Pd5Sn (R32) | rSCAN | volume 15.7 Å³/atom
In2B3N5 (I-4m2), at 2 gigapascals | r2SCAN+D3(BJ) | volume 8.9 Å³/atom
Rb6Au4BrCl (I4/mmm) | PBEsol+D3(BJ) | hole effective mass (harmonic mean over directions) 0.217 mₑ
eta-Ti3N2 | MACE-MPA-0 (machine-learned potential) (remark: without LO-TO splitting) | highest optical phonon frequency at Γ 536 1/cm
cubic SrF2 (Fm-3m) | r²SCAN (remark: without LO-TO splitting) | highest optical phonon frequency at Γ 288 1/cm; vs observed: highest zone-centre phonon 383 cm⁻¹ (fluorite, 300 K)
Ti3RhMnCo (I4/mmm) | r²SCAN | near-Fermi-level density of states (DOS, window half-width ≈ 0.4 eV) 0.526 states/eV per atom | spin polarization near E_F 38.23 % | shear modulus (VRH average) 87.70 GPa | Young's modulus E in the Hill approximation 227.2 GPa | frequency of the highest optical mode at Γ in the computed cell 338.8 1/cm | maximum spin magnetic moment on a single atom 1.318 μ_B
ScTiAg (P4/nmm) | BEEF-vdW | E_f -0.05 eV atom⁻¹
Li (Im-3m), -1.2% uniaxial strain along [001] | PET-OMAD-S (machine-learned potential) | elastic strain energy -0.023 meV/atom | uniaxial tensile stress (negative in compression) 0.005 GPa
TcAgF6 (R-3) | WC (remark: without LO-TO splitting) | highest optical phonon frequency at Γ 623 1/cm
BeCd3S4 (P-43m) | PBEsol | average lattice thermal conductivity at room temperature 7.745 W/(m K) | average lattice thermal conductivity of the isotopically pure crystal at room temperature 8.015 W/(m K)
D022 TaNi3 (I4/mmm) | r²SCAN | volume 12.0 Å³/atom; vs observed: volume 12.26 Å³/atom (diffraction)
Li2InAlSe2S2 (C2) | PBEsol | calculated direct band gap 1.910 eV
TiV4Mo3 (P4/mmm) | r²SCAN | volume 14.4 Å³/atom
Ta2VMo2 (R-3m) | PBEsol | near-Fermi-level density of states (DOS, window half-width ≈ 0.2 eV) 0.823 states/eV per atom | shear modulus (VRH average) 74.10 GPa | Young's modulus E in the Hill approximation 200.8 GPa | single-crystal elastic constant C11 324.3 GPa | single-crystal elastic constant C12 183.6 GPa | single-crystal elastic constant C13 190.8 GPa
Gd2Co2Si5Ge (Amm2) | MACE-MPA-0 (machine-learned potential) | compression modulus 126 GPa
Y2H2ClI3 (P3m1) | rVV10 | single-crystal elastic constant C13 9.83 GPa | single-crystal elastic constant C33 35.99 GPa | single-crystal elastic constant C44 7.51 GPa | Voigt-Reuss-Hill Poisson ratio ν_VRH 0.263